First-principles data

Q: What does PET-OMAD-S (machine-learned potential) give for Cs<sub>2</sub>PbSnI<sub>6</sub> [P4/m, No. 83]?
A: The V/N is 45.9 Å³/atom.

Task: estimate the PBE result for MoCoB [Pnma, No. 62] ((010) in-plane biaxial strain of -0.5%).
Answer: V/N 10.2 Å³/atom
As measured, unstrained MoCoB (Pnma) has a volume of 10.39 Å³/atom (diffraction).